DFT results

Sr$_2$Cr$_2$F$_{10}$·H$_2$O [Cmce] / r2SCAN+U / cell volume per atom 12.1 Å^3/atom [observed: volume = 12.13 Å³/atom (295 K, diffraction)]
Pd6Au5Al [Cmmm] / r²SCAN / cell volume per atom 15.9 Å^3/atom